DFT results

According to DFT (PBEsol), the trigonal NbMo2 (10-10) surface in #164 (slab thickness = 15.5 Å) has an E_vac − EF of 4.1 eV.
According to revPBE, the monoclinic LaTaO4 (001) surface in #12 (slab thickness = 14.2 Å) has an ionization energy of 6.0 eV.
At the DFT (PBEsol) level, PbCrO4 in Cmmm (remark: without LO-TO splitting) shows a highest optical phonon frequency at Γ of 674 cm^-1. When PbCrO4 (P21/c) is measured, the highest zone-centre phonon is 879 cm⁻¹ (295 K, Raman scattering).
According to vdW-DF, the B2 TiCo (110) surface in #221 (slab thickness = 4.2 Å) (remark: doubtful: it includes the strain energy of another functional's geometry) has a surface formation energy of 1.8 J/m².
According to DFT (PBEsol), the monoclinic CoP2 (001) surface in #14 (slab thickness = 10.2 Å) (remark: doubtful: it includes the strain energy of another functional's geometry) has a surface formation energy of 1.7 J/m².
At the DFT (PBE) level, orthorhombic TaNbW12 in #65 (remark: doubtful: the average over energy may be far from the value at the Fermi level itself, and can even change the other way) shows an electronic density of states near the Fermi level (within about 0.4 eV) of 0.459 states/eV per atom.
According to HSE03, trigonal Mo2S3Se in #156 has a calculated maximum gap around the Fermi energy of 1.128 eV and a calculated energy gap between occupied and unoccupied states of 1.128 eV. In the lab, Mo2S3Se (alloy, P63/mmc) shows an optical gap of 1.79 eV (1 layer, photoluminescence).
At the r2SCAN+rVV10 level, zinc at the indium position (ZnIn) (site 2 of 4) in trigonal In4Ga4SSe7 in #156 (doped with 25% zinc) (remark: doubtful) shows a M_tot per cell of 0.172 Bohr magnetons and a largest atomic spin magnetic moment of 0.040 Bohr magnetons.
According to vdW-DF-cx, a neutral carbon-on-silicon antisite (CSi) (site 2 of 2) in trigonal WSiC2 in #156 (32-atom simulation cell, with respect to the elemental phases) (remark: doubtful: it includes the strain energy of another functional's geometry) has a formation enthalpy of 3.4 eV.
According to DFT (r2SCAN), a neutral copper-on-phosphorus antisite (CuP) in hexagonal CaCuP in #194 (24-atom simulation cell, with respect to the elemental phases) has a formation enthalpy of 3.5 eV.
At the r2SCAN+D3(BJ) level, a neutral lanthanum vacancy defect (VLa) in rock-salt LaSb in #225 (32-atom supercell) shows an electronic density of states near the Fermi level (within about 0.4 eV) of 0.341 states/eV per atom.
According to DFT (PBEsol), a neutral tellurium vacancy defect (VTe) in α-TeO2 (in the oxygen-rich limit, using a cell of 24 atoms) has a formation enthalpy of 2.0 eV.
At the DFT (PBE) level, the (10-10) surface of NiFe in R-3m (5.1 Å film) shows an E_vac − EF of 4.5 eV.
At the WC level, Zr substituting for Ta in Li2TaNbO6 in R3 (1 in 4) (remark: doubtful: it includes the strain energy of another functional's geometry) shows an energy of substitution of 1.6 eV.
At the revPBE level, the monoclinic TiNbSiGe (010) surface in #8 (slab thickness = 5.4 Å) shows an E_vac − EF of 4.1 eV.
According to SevenNet-l3i5 (machine-learned potential), monoclinic Bi2SbAs3 in #8 has a B0 of 26 GPa.
At the HSE06@PBE level, a sheet of Ta2Se5 in Pmmn (1 layer) shows a calculated E_gap of 1.6 eV.
According to DFT (PBEsol), tetragonal TaCo2Al in #123 has a formation energy per atom of -0.4 eV atom⁻¹.
At the DFT (PBE) level, the rock-salt SnTe (001) surface (slab thickness = 12.6 Å) shows an electron affinity χ of 3.6 eV. Measurements on SnTe (Fm-3m) find an electron affinity of 4.2 eV (8e+20 carriers per cm³, from Al-Al2O3-SnTe junction, tunnelling).
According to DFT (PBE), aluminum at the germanium position (AlGe) in cubic Ge3N4 in #220 (1 of 12 replaced) has a M_tot per cell of 1 Bohr magnetons and a largest atomic spin magnetic moment of 0.094 Bohr magnetons.
According to PET-OMAD-S (machine-learned potential), molybdenum at the tungsten position (MoW) in trigonal NbWSSe3 in #156 (1 of 4 replaced) (remark: doubtful: it includes the strain energy of another functional's geometry) has an energy of substitution of -0.4 eV.
According to PET-OMat-S (machine-learned potential), lithium at the sodium position (LiNa) in rock-salt NaF (1 of 16 replaced) has an energy of substitution of -0.1 eV.
At the DFT (r2SCAN) level, a neutral platinum vacancy defect (VPt) in tetragonal PtNiCuAl3 in #99 (24-atom supercell) shows an electronic density of states near the Fermi level (within about 0.4 eV) of 0.274 states/eV per atom.
At the DFT (PBE) level, tetragonal InTe shows a V/N of 34 Å³/atom. As measured, InTe (Fm-3m) has a volume of 29.22 Å³/atom (diffraction).